First-principles data

F4Pd in Fdd2; HSE03 (remark: doubtful); atomic volume 13.1 Å³ per atom; vs measured: volume = 12.57 Å³/atom (diffraction)
HfMnN2 in P3m1; SevenNet-0 (machine-learned potential); atomic volume 12.2 Å³ per atom
As4Ga4HgTe in R3m; HISS; computed smallest valence-to-conduction band gap at the same k-point 0.429 eV; hole conductivity effective mass (directional harmonic mean) 0.186 m0
BSe in Fmm2; rev-vdW-DF2; relative total energy (R-3m phase taken as zero) 19.61 meV/atom
Hg2S2Se2Si in P1; r²SCAN; atomic volume 25.0 Å³ per atom
CsO3Ta in Cmmm; PBEsol; K0 143 GPa
Cl3I in P-1; r2SCAN+D4; atomic volume 30.2 Å³ per atom; vs measured: volume = 29.24 Å³/atom (123 K, diffraction)
AgAuInPd in I-4m2, -3.6% biaxial strain in the (100) plane; r²SCAN; atomic volume 17.0 Å³ per atom
ZnCd5O6 in R32; HSE06; atomic volume 14.9 Å³ per atom
Al3BNP3 in Cm, at 2 GPa; DD-r2SCANH; computed electronic band gap 1.09 eV
Hg2MgPbS4 in Cm; PBEsol; mean bond length between the Pb site and its 4 nearest neighbours 2.800 Å
Mo2RhTi3 in P4/mmm; PBEsol; wavenumber of the lowest-lying optical phonon at the Brillouin zone centre (negative if imaginary) 81.30 1/cm